1. Sr3PtAl3Sn2 (P-62m): PBEsol density of states within about 0.4 eV of the Fermi energy 0.449 states/eV per atom
2. Cd3Hg2SeTe4 (11-20) surface (R3m), 6.8 Å thin film: HSE06 surface energy 0.21 J/m2
3. MgPt4PdSb (P4/mmm), Sb_Pd[0], 28-site supercell: r2SCAN density of states within about 0.4 eV of the Fermi energy 0.309 states/eV per atom
4. LaRuFeP2 (I-4m2), (100) surface, 3.9 Å film: r2SCAN spin polarization near the Fermi level -23.88 %, maximum site-projected spin moment 2.114 μB
5. Ga2AlSb3 (10-10) surface (P6_3mc), 11.2 Å thin film: HSE06 theoretical minimum direct energy gap 1.072 eV
6. Al4N3P (Cmc21), C substituting for N (site 1 of 2), 1 in 18: BEEF-vdW total magnetization of the cell 0.996 μB, maximum site-projected spin moment 0.241 μB
7. Ru2B3 (P6_3/mmc), Y_Ru, 6.25% Y doping: PBEsol density of states within about 0.4 eV of the Fermi energy 0.254 states/eV per atom
8. delafossite ScCuO2 (R-3m), Te_Cu, 1 in every 7 substituted: HSE06 (remark: doubtful: it includes the strain energy of another functional's geometry) energy of substitution 1.52 eV
9. Sn2TiO4 (P4_2/mbc), Fe_Ti, 1 in every 4 substituted: HSE06 theoretical largest Eg near the Fermi energy 1.293 eV, theoretical energy gap between occupied and unoccupied states 0.000 eV, total magnetization of the cell 6 μB, maximum site-projected spin moment 4.153 μB [observed: undoped Sn2TiO4 (P42/mbc): band gap = 1.5 eV (powder, surface photovoltage spectroscopy)]
10. Mn5BGe3 (P6_3/mcm), B_Mn[0] (8-fold site), 36-atom cell, chemical potentials of the pure elements: PET-OMat-S (machine-learned potential) E_form 2.21 eV
11. CaCuIn (P-62m): HSE06 (remark: doubtful: it includes the strain energy of another functional's geometry) E_form -0.32 eV atom⁻¹
12. TaRh6Pt5 (Cmmm), (010) surface, 11.6 Å film: mBEEF density of states within about 0.2 eV of the Fermi energy 1.153 states/eV per atom